DFT results

Formula & Symmetry & Case & Theory & Remark & Result & observed \\
\hline
P$_{2}$Se$_{3}$ & - & nanosheet & DFT-PBEsol & - & computed E$_{gap}$ 1.7 eV & - \\
orthorhombic Rh$_{4}$IrGd$_{2}$B$_{4}$ & No. 69 & - & PBE+U & - & unit cell dimension a 5.466 Å; cell length b 9.841 Å; unit-cell parameter c 11.36 Å & - \\
TiSSe & - & nanosheet, uniaxial ΔL/L$_{0}$ = +1.2% along the in-plane direction orthogonal to a shortest lattice vector & MACE-MPA-0 (machine-learned potential) & - & E(ε) − E(0) 1.158 meV atom⁻¹; uniaxial membrane stress (negative in compression) 0.870 N/m & - \\
tetragonal CuMgPBr & No. 123 & - & PET-OMat-S (machine-learned potential) & - & mean atomic volume 19 Å³/atom & - \\
trigonal Zn$_{4}$SSe$_{2}$Te & No. 156 & - & DFT-PBEsol & without LO-TO splitting & maximum zone-center phonon frequency (no LO-TO splitting) 315 cm^-1 & - \\
orthorhombic V$_{2}$WNbO$_{8}$ & No. 35 & ferromagnetic & DFT-PBEsol & - & total magnetic moment per atom 0.2 Bohr magnetons per atom & - \\
orthorhombic ordered Hf$_{0.5}$Ti$_{0.5}$Si & No. 65 & - & DFT (LDA) & - & density of states within about 0.2 eV of the Fermi energy 0.463 states/eV per atom & - \\
delafossite CuYO$_{2}$ & No. 166 & - & DFT-PBE & - & unit cell dimension a 3.555 Å; unit-cell parameter c 17.12 Å; theoretical density 4.902 g/cm³; mean nearest-neighbour (NN) spacing 1.944 Å & a = 3.53, c = 17.13 Å (3-layer polytype, powder) \\
BaSrTi2O6 & Fm-3m & - & DFT (LDA) & - & enthalpy of formation -3.6 eV per atom & - \\
orthorhombic NiTiSi$_{2}$ & No. 31 & - & AM05 & - & density of states within about 0.2 eV of the Fermi energy 0.348 states/eV per atom & - \\
BSb & - & sheet, +2% biaxial strain in its plane & SevenNet-0 (machine-learned potential) & - & lowest zone-center optical phonon frequency (negative if imaginary) 141.1 cm^-1 & - \\
trigonal HgSiBi$_{2}$ & No. 156 & - & DFT-PBE & - & density of states within about 0.2 eV of the Fermi energy 0.505 states/eV per atom; average electron speed at the Fermi level 4.537 10⁵ m/s & - \\